DFT results

* Rb3AuBr2 in Immm: PBEsol ΔEf -1.25 eV atom⁻¹
* Ba₂SbAsO₆ in Fm3̄m: r²SCAN (remark: doubtful: the cell and its end members may not have kept one structure) formation energy referenced to the R3̄ phases of BaSbO₃ and BaAsO₃ 8.661 meV/atom
* C15 V₂Ta, biaxially strained by -1.6% in the (111) plane: PBEsol lowest zone-center optical phonon frequency (negative if imaginary) 158.4 cm-1
* SrLiP in P6̄m2, biaxially strained by -1.2% in the (112̄0) plane: HSE06 calculated energy gap 1.44 eV
* Al₂AgO₃Br in Cm: MGGAC effective mass of electrons 0.38 m_0
* Pb₈S₃Se₄Te in R3m: r²SCAN (remark: doubtful) hole conductivity effective mass (directional harmonic mean) 0.151 m_0
* RhSn2 in I4/mcm, +2% biaxial strain in the (001) plane: r²SCAN mean density of states in a window of roughly ±0.2 eV centred on EF 0.371 states/eV per atom, mean in-plane stress (negative in compression) 4.548 GPa
* Sn₂PtNi in P3̄m1, using the NiPtBi₂ cell parameters: HSE06 mean density of states in a window of roughly ±0.2 eV centred on EF 0.374 states/eV per atom, avg. Fermi velocity vF 10.39 10⁵ m/s
* cooperite (PtS): optB86b-vdW lowest zone-center optical phonon frequency (negative if imaginary) 103.6 cm-1
* Ga4PSb3 in Amm2: PBEsol ΔEf -0.14 eV atom⁻¹
* IrNbSi in F4̄3m: HSE06 volume per atom 17.1 Å³/atom [observed: IrNbSi (Pnma): volume = 14.76 Å³/atom (diffraction)]
* Al₃CuNbTa in R3m, uniaxial strain ε = +1% along [11̄00]: r²SCAN lowest zone-center optical phonon frequency (negative if imaginary) 123.5 cm-1
* Mg2SnSiN4 in I-42m, at 20 GPa: r²SCAN (remark: without LO-TO splitting) maximum zone-center phonon frequency (no LO-TO splitting) 894 cm-1
* TaOBr₂I in C2/m: rVV10 ΔEf -1.67 eV atom⁻¹
* Sc₃GeSe₂ in Immm, uniaxial strain ε = -1.5% along [100]: LDA volume per atom 19.2 Å³/atom
* RbMgH2F in P4/mmm, +0.75% uniaxial strain along [110]: DD-RSH-CAM calculated lowest direct band-gap energy E_dir 6.813 eV
* TaPO₅ in P4/nmm, at a pressure of 20 GPa: r²SCAN lattice parameter a 6.261 Å, lattice parameter c 3.844 Å, ρ_calc 6.434 g/cm3, average nearest-neighbor distance 1.593 Å, shortest O nearest-neighbour distance 1.506 Å, distance from oxygen to the furthest atom in its first coordination sphere 1.812 Å
* AlCoGe in P4/nmm, biaxially strained by -1% in the (110) plane: HSE06 total magnetic moment per atom 0.24 μB per atom
* La₂Cs₂SSe₃ in P3m1: r²SCAN lattice parameter a 4.443 Å, lattice parameter c 16.60 Å, ρ_calc 4.756 g/cm3, average nearest-neighbor distance 3.159 Å, shortest La nearest-neighbour distance 2.949 Å, distance from lanthanum to the furthest atom in its first coordination sphere 3.042 Å
* Hg₂SeTe in P3m1, uniaxial strain ε = +2.25% along [11̄00]: r²SCAN ⟨ε⊥⟩ -0.816 %
* Y3ScO in Pm-3m: WC volume per atom 22.3 Å³/atom
* SnGeSeTe in R3m: BEEF-vdW calculated lowest direct band-gap energy E_dir 0.683 eV
* CoSc₄ in P1̄: r²SCAN volume per atom 20.9 Å³/atom
* Nb₂CN in Cmc2₁: r²SCAN volume per atom 11.2 Å³/atom